DFT results

PBEsol predicts that InGaNSb in R3m has a density of 6.215 g/cm³, a mean distance to the nearest neighbour of 2.181 Å, a lattice constant a of 3.874 Å, a lattice constant c of 19.75 Å and a mean distance from the N site to its 4 nearest neighbours of 2.209 Å.
r2SCAN gives 3C-SiC in F-43m (+2% axial strain in the [001] direction) a density of 3.190 g/cm³, a mean distance to the nearest neighbour of 1.893 Å, a shortest distance from Si to its first shell of neighbours of 1.893 Å, a longest distance from Si to its first shell of neighbours of 1.893 Å and a mean transverse strain of -0.460 %. When unstrained SiC (β, cubic, F-43m) is measured, the density is 3.21 g/cm³ (theoretical).
PBE gives LiOsSn2O6 in Fm-3m a density of 7.166 g/cm³, a mean distance to the nearest neighbour of 2.092 Å, a lattice constant a of 7.893 Å and a mean distance from the Sn site to its 12 nearest neighbours of 2.792 Å.
rev-vdW-DF2 gives SnWS3Se in P3m1 a density of 6.241 g/cm³, a mean distance to the nearest neighbour of 2.523 Å, a lattice constant a of 3.502 Å, a lattice constant c of 11.96 Å and a mean distance from the W site to its 6 nearest neighbours of 2.524 Å.
PBE gives Pb3SnF10 in Pmmm a density of 7.587 g/cm³, a mean distance to the nearest neighbour of 2.354 Å, a lattice constant a of 3.864 Å, a lattice constant b of 6.901 Å, a lattice constant c of 7.637 Å and a mean distance from the Sn site to its 4 nearest neighbours of 2.058 Å.
PBEsol gives BaNbMnSb2 in I-4m2 a density of 6.880 g/cm³, a mean distance to the nearest neighbour of 2.880 Å, a lattice constant a of 4.180 Å, a lattice constant c of 14.61 Å and a mean distance from the Sb site to its 4 nearest neighbours of 2.720 Å.
PBEsol gives LaPt5 in P6/mmm a density of 16.90 g/cm³, a mean distance to the nearest neighbour of 2.752 Å, a lattice constant a of 5.376 Å, a lattice constant c of 4.375 Å and a mean distance from the La site to its 18 nearest neighbours of 3.345 Å. Measurements on LaPt5 (P6/mmm) find a = 5.39, c = 4.38 Å (quoted from Pearson's handbooks).
r2SCAN gives LuInO3 in R-3c a density of 8.113 g/cm³, a mean distance to the nearest neighbour of 2.064 Å, a lattice constant a of 5.688 Å, a lattice constant c of 14.81 Å and a mean distance from the Lu site to its 6 nearest neighbours of 2.210 Å. In the lab, LuInO3 (P63cm) shows a density of 8.3 g/cm³.
PBE predicts that Nb3Rh in Pm-3n (+1.5% axial strain in the [110] direction) has a density of 9.179 g/cm³, a mean distance to the nearest neighbour of 2.655 Å, a shortest distance from Nb to its first shell of neighbours of 2.574 Å, a longest distance from Nb to its first shell of neighbours of 3.190 Å and a mean transverse strain of -0.493 %.
PBE+D3(BJ) predicts that CdSnO2 in Imma has a density of 6.408 g/cm³, a mean distance to the nearest neighbour of 2.216 Å, a lattice constant a of 5.556 Å, a lattice constant b of 5.851 Å, a lattice constant c of 8.389 Å and a mean distance from the Cd site to its 4 nearest neighbours of 2.264 Å.
PBE predicts that LaYSc2O6 in P4/mmm has a density of 5.183 g/cm³, a mean distance to the nearest neighbour of 2.182 Å, a lattice constant a of 4.047 Å, a lattice constant c of 8.092 Å and a mean distance from the Sc site to its 6 nearest neighbours of 2.024 Å.
PBEsol predicts that MnZnO2 in P3m1 (ferromagnetic (10-11) planes stacked antiferromagnetically) has a density of 5.210 g/cm³ and a mean distance to the nearest neighbour of 1.974 Å.
PBEsol gives ZrTiAs2 in P3m1 (P3m1 order with 32% unlike pairs) a density of 6.534 g/cm³, a mean distance to the nearest neighbour of 2.589 Å, a lattice constant a of 3.699 Å and a lattice constant c of 24.79 Å.
PBEsol predicts that MoCoSi4 in R-3m has a density of 5.293 g/cm³, a mean distance to the nearest neighbour of 2.305 Å, a lattice constant a of 3.617 Å, a lattice constant c of 22.20 Å and a mean distance from the Mo site to its 8 nearest neighbours of 2.607 Å.
r2SCAN predicts that MnCo in P-6m2 has a density of 9.362 g/cm³, a mean distance to the nearest neighbour of 2.412 Å, a lattice constant a of 2.441 Å, a lattice constant c of 3.914 Å and a mean distance from the Co site to its 12 nearest neighbours of 2.426 Å.
PBEsol gives CaSrHf2O6 in P4/mmm a density of 7.002 g/cm³, a mean distance to the nearest neighbour of 2.218 Å, a lattice constant a of 5.797 Å, a lattice constant c of 4.098 Å and a mean distance from the Hf site to its 6 nearest neighbours of 2.049 Å.
rev-vdW-DF2 gives WReSe2Te2 in P3m1 a density of 9.571 g/cm³, a mean distance to the nearest neighbour of 2.603 Å, a lattice constant a of 3.414 Å, a lattice constant c of 13.46 Å and a mean distance from the Re site to its 6 nearest neighbours of 2.628 Å.
PBEsol predicts that InGa3N3As in Cm has a density of 6.150 g/cm³, a mean distance to the nearest neighbour of 2.050 Å, a lattice constant a of 11.51 Å, a lattice constant b of 3.458 Å, a lattice constant c of 6.056 Å and a β of the conventional cell of 98.79 °.
PBEsol predicts that NiAg in R-3m has a density of 10.22 g/cm³, a mean distance to the nearest neighbour of 2.660 Å, a lattice constant a of 2.690 Å, a lattice constant c of 12.96 Å and a shortest distance from Ag to another atom of 2.660 Å.
r2SCAN predicts that ZrNbTi2Ge2Si6 in C2 has a density of 5.397 g/cm³, a mean distance to the nearest neighbour of 2.577 Å, a lattice constant a of 8.724 Å, a lattice constant b of 8.489 Å, a lattice constant c of 4.933 Å and a β of the conventional cell of 90.09 °.
PBE gives InBPAs in Pmm2 a density of 4.953 g/cm³, a mean distance to the nearest neighbour of 2.223 Å, a lattice constant a of 3.627 Å, a lattice constant b of 3.740 Å, a lattice constant c of 5.721 Å and a mean distance from the B site to its 4 nearest neighbours of 2.139 Å.
PBE+D3(BJ) predicts that NbSSe in R3m has a density of 5.738 g/cm³, a mean distance to the nearest neighbour of 2.506 Å, a lattice constant a of 3.359 Å, a lattice constant c of 18.12 Å and a mean distance from the Nb site to its 6 nearest neighbours of 2.530 Å.
PBEsol gives Al3Nb3As8 in P-6 a density of 4.935 g/cm³, a mean distance to the nearest neighbour of 2.460 Å, a lattice constant a of 9.867 Å, a lattice constant c of 3.827 Å and a mean distance from the Nb site to its 5 nearest neighbours of 2.572 Å.
PBEsol predicts that HfGe2N4 in R3m has a density of 8.069 g/cm³, a mean distance to the nearest neighbour of 1.975 Å, a lattice constant a of 6.007 Å, a lattice constant c of 15.00 Å and a mean distance from the Hf site to its first shell of neighbours of 2.091 Å.
PBEsol predicts that HfTi2N3 in Immm has a density of 8.692 g/cm³, a mean distance to the nearest neighbour of 2.126 Å, a lattice constant a of 3.056 Å, a lattice constant b of 4.321 Å, a lattice constant c of 9.151 Å and a mean distance from the Ti site to its 6 nearest neighbours of 2.151 Å.
PBEsol gives rock-salt ScS in Fm-3m (under biaxial strain of -0.75% in the (110) plane) a density of 3.772 g/cm³, a mean distance to the nearest neighbour of 2.557 Å, a shortest distance from S to its first shell of neighbours of 2.557 Å, a longest distance from S to its first shell of neighbours of 2.575 Å and a strain normal to the (110) plane of 0.637 %. In the lab, unstrained ScS (Fm-3m) shows a density of 3.66 g/cm³ (x-ray).
PBEsol gives Nb2HfCN2 in I4/mmm a density of 10.18 g/cm³, a mean distance to the nearest neighbour of 2.204 Å, a lattice constant a of 3.152 Å, a lattice constant c of 13.28 Å and a mean distance from the Nb site to its 6 nearest neighbours of 2.223 Å.
PBE predicts that SrInBi in P63/mmc has a density of 6.671 g/cm³, a mean distance to the nearest neighbour of 3.384 Å, a lattice constant a of 5.555 Å, a lattice constant c of 7.664 Å and a mean distance from the In site to its 3 nearest neighbours of 3.207 Å.
PBE gives MnPtP in P-62m a density of 10.86 g/cm³, a mean distance to the nearest neighbour of 2.375 Å, a lattice constant a of 6.320 Å, a lattice constant c of 3.728 Å and a mean distance from the Pt site to its 4 nearest neighbours of 2.431 Å.
PBE+D3(BJ) gives VSnTe4 in P2/m a density of 6.845 g/cm³, a mean distance to the nearest neighbour of 2.730 Å, a lattice constant a of 6.013 Å, a lattice constant b of 3.735 Å, a lattice constant c of 7.372 Å and a β of the conventional cell of 94.85 °.
PBE predicts that VW in Pm-3m has a density of 13.35 g/cm³, a mean distance to the nearest neighbour of 2.667 Å, a lattice constant a of 3.080 Å and a shortest distance from W to another atom of 2.667 Å.
PBE gives anti-Ruddlesden-Popper Sr4P2O a density of 3.793 g/cm³, a mean distance to the nearest neighbour of 2.709 Å, a lattice constant a of 4.835 Å, a lattice constant c of 16.04 Å and a mean distance from the P site to its 9 nearest neighbours of 3.327 Å. In the lab, it shows a = 4.794 Å.